GeS3Se3Sn2 in P31m / PBE+D3(BJ) / mean atomic volume 23.1 A^3/atom
fcc nickel, (111) surface plane, 8.1 Å thick film / GGA-PBE / average nearest-neighbor distance 2.466 angstrom / slab thickness between the outermost nuclei 6.031 angstrom / shortest interatomic contact 2.466 angstrom
Janus SnSSe in P3m1, sheet, 1 layer / DFT-LDA (remark: doubtful) / E_vac − E_CBM 5.70 eV
alpha-titanium(III) chloride / r²SCAN+D3(BJ) / net magnetic moment μ 0.25 μB/atom
3R-WS2 in R3m, sheet, 1 layer / DFT-LDA / E_vac − E_CBM 4.01 eV
orthorhombic MgSiN2 in Pna21, neutral N vacancy (site 1 of 2), 32-atom cell / GGA-PBE / calculated largest gap near EF 1.750 eV / calculated ε(lowest unoccupied) − ε(highest occupied) 0.458 eV [measured: undoped MgSiN2 (wurtzite-type superstructure, orthorhombic, Pna21): band gap 5.6 eV (powder, X-ray absorption and emission spectroscopy)]
rock-salt cesium chloride, (110) surface plane, 12.5 Å thick film / GGA-PBE / E_vac − E_CBM 1.32 eV
GeSb2Se3SnTe2 in Cm / r2SCAN meta-GGA / mean atomic volume 29.9 A^3/atom
defect chalcopyrite cadmium gallium telluride / MS2 / mean atomic volume 32.0 A^3/atom [measured: volume 31.32 Å³/atom (diffraction)]
ordered YTa0.5Nb0.5O4 in C2 / HSE06@PBE / calculated bandgap 5.69 eV
scheelite zirconium germanate, (001) surface plane, 10.5 Å thick film / MACE-MPA-0 (machine-learned potential) / surface energy σ 0.89 J m-2
B2 AuMg in Pm-3m, (110) surface plane, 6.9 Å thick film / EAM (force field) / surface energy σ 0.77 J m-2
Ti2ZrVGe2Si6 in C222 / PET-OMat-S (machine-learned potential) / G_VRH 96.35 GPa / Young's modulus (Voigt–Reuss–Hill average) 233.5 GPa / highest phonon frequency at q = 0 for the cell used in the calculation 387.1 cm^-1 / ΔH_mix relative to TiVGeSi3 (C222) and TiZrGeSi3 (C222) 5.627 meV per atom
RuIr2NiSi8 (ruthenium iridium nickel silicide) in Cmmm, Zn_Ir defect, sublattice concentration 1/4 / r2SCAN meta-GGA / D(E) averaged from about 0.4 eV below to about 0.4 eV above EF 0.255 states/eV per atom
ordered InTe0.5Se0.5 in R3m, 2D form, 3L / PBE+D3(BJ) (remark: doubtful) / ionisation energy 4.83 eV
LaYSi in I4/mmm, neutral Si interstitial, 30-atom cell / GGA-PBE / D(E) averaged from about 0.4 eV below to about 0.4 eV above EF 0.930 states/eV per atom
C3Si8Sn in Cm / GGA-PBE / average distance between C and its 4 nearest neighbours 1.966 angstrom
GeMoSi5W2 in P1 / PET-MAD-S 1.6 (machine-learned potential) / formation energy per atom -0.22 eV atom⁻¹
ordered Mg0.25Cd0.5Zn0.25O in P3m1, Li_Mg defect, sublattice concentration 1/4 / r2SCAN meta-GGA (remark: doubtful: it includes the strain energy of another functional's geometry) / substitutional energy 3.59 eV
intermetallic FeCo6 in R-3m, (11-20) surface plane, 6.1 Å thick film / GGA-PBEsol / average nearest-neighbor distance 2.363 angstrom / slab thickness between the outermost nuclei 5.025 angstrom / shortest interatomic contact 2.331 angstrom
Y2AlSnGe2 (yttrium aluminum tin germanide) in C2/m, (100) surface plane, 15.6 Å thick film / AM05 (remark: doubtful: it includes the strain energy of another functional's geometry) / surface energy σ 1.21 J m-2
SiGe15 in P3m1, neutral Ge vacancy (site 12 of 15), 48-atom cell / AM05 (remark: doubtful: the moment doesn't fit the electron count, so bands are partly filled on this k-mesh) / calculated ε(lowest unoccupied) − ε(highest occupied) 0.000 eV
ordered W0.25Mo0.75C in Imm2 / GGA-PBEsol (remark: without LO-TO splitting) / highest optical phonon frequency at Γ 739 cm^-1
As2CSc2Sr2 in P-6m2, V_C× defect, cell size N_atoms = 28 / r2SCAN meta-GGA / mean radial displacement of the defect's first coordination shell (positive outward) 0.289 angstrom / largest displacement magnitude among host-lattice atoms 0.289 angstrom
CoNiSi4 (cobalt nickel silicide) in R-3m, Cu_Ni defect, sublattice concentration 1/4 / GGA-PBE / D(E) averaged from about 0.4 eV below to about 0.4 eV above EF 0.193 states/eV per atom
ordered Hf0.5Ti0.5Sb0.5P0.5 in P6_3mc, C_P defect, sublattice concentration 1/8 / GGA-PBE / substitutional energy 1.45 eV
ordered Hf0.5Ti0.5GeO4 in I-4m2, Ga_Ge defect (site 1 of 2), sublattice concentration 1/4 / GGA-PBE / lattice parameter a 6.547 angstrom / cell parameter along the c axis 6.385 angstrom / mean dopant-site bond length (CN = 4) 1.857 angstrom / ΔV_atom/V_atom 0.997 %
ordered InP0.6As0.4 in R3m / GGA-PBEsol / lattice parameter a 4.213 angstrom / cell parameter along the c axis 51.61 angstrom / mass per unit volume 5.129 g/cm3 / average nearest-neighbor distance 2.562 angstrom / shortest interatomic contact 2.544 angstrom
NbWSe4 (niobium tungsten selenide) in P-6m2 / rVV10 / D(E) averaged from about 0.4 eV below to about 0.4 eV above EF 0.415 states/eV per atom
SrZn2Si2 (strontium zinc silicide) in Imm2 / GGA-PBE / lattice parameter a 4.268 angstrom / cell parameter along the b axis 4.426 angstrom / cell parameter along the c axis 10.37 angstrom / mass per unit volume 4.656 g/cm3 / average nearest-neighbor distance 2.672 angstrom / shortest interatomic contact 2.485 angstrom
TiAsCl in P3m1, sheet, 3 layers / GGA-PBEsol (remark: doubtful) / ionisation energy 5.03 eV
intermetallic NiAg in Pm-3m, (110) surface plane, 8.5 Å thick film / GGA-PBE (remark: doubtful) / spin polarization P close to the Fermi level -75.14 %